DFT results

| compound | space group | case | method | remark | result | expt. |
|---|---|---|---|---|---|---|
| Co2FeSi | Fm-3m | - | OFR2 | - | formation enthalpy -0.38 eV/atom | formation enthalpy = -154 kJ/mol (powder, 298 K, high-temperature direct synthesis calorimetry) |
| Ti3O5(OH)2 | C2/m | cell and ions relaxed in r2SCAN+rVV10 | HSE06 with spin-orbit coupling | - | calculated band gap 4.78 eV | Ti3O5(OH)2 (layered trititanate, C2/m): band gap = 3.65 eV (nanostructure, UV-vis diffuse reflectance) |
| dolomite CaMg(CO3)2 | R-3 | - | MS2 | - | isotropic shear modulus 47.3 GPa; E_iso 122 GPa; polycrystalline Poisson's ratio ν 0.290; c11 210 GPa; c12 69.4 GPa; c13 60.6 GPa | shear modulus = 45 GPa (dolomite, isotropic polycrystalline average), Young's modulus = 116.6 GPa (dolomite), Poisson's ratio = 0.293 (295 K, Voigt-Reuss-Hill average of measured elastic constants), C11 = 205 GPa (ultrasonic), C12 = 71 GPa (dolomite), C13 = 57.4 GPa (dolomite) |
| brown phase BaNd2CuO5 | - | - | RPBE | of the electrons alone, at long wavelengths | refractive index 2.36; n_max − n_min 0.143 | - |
| 1T-ZrS2 | - | - | DFT (PBE) | without LO-TO splitting | highest-frequency Γ mode without LO–TO splitting 319 cm^-1 | highest zone-centre phonon = 335 cm⁻¹ (Raman at room temperature) |
| RbTbSe2 | R-3m | - | DFT (r2SCAN) | 4f levels left out | calculated band gap 2.32 eV | - |
| Th3P4-type La3S4 | - | - | vdW-DF3-opt2 | - | formation enthalpy -2.32 eV/atom | formation enthalpy = -401 kcal/mol (298 K) |
| α-Cd3P2 | - | - | DFT (r2SCAN) | - | energy required to separate the solid into free neutral atoms 2.15 eV/atom | - |